Computed values

orthorhombic SnPbBi2O6 in Pmm2 by LAK → volume 18 Å³/atom
β-MoSi2 in P6_222, (0001)-plane biaxial strain: +3% by PBEsol → volume 14 Å³/atom [measured: unstrained MoSi2 (I4/mmm): volume = 13.42 Å³/atom (diffraction)]
TiAl2 in Cmmm, -1.2% uniaxial strain along [100] by MEAM (force field) → volume 16 Å³/atom [measured: unstrained TiAl2 (Cmmm): volume = 16.09 Å³/atom (diffraction)]
HfZrV2O8 in P422 by PET-OMat-S (machine-learned potential) → volume 11 Å³/atom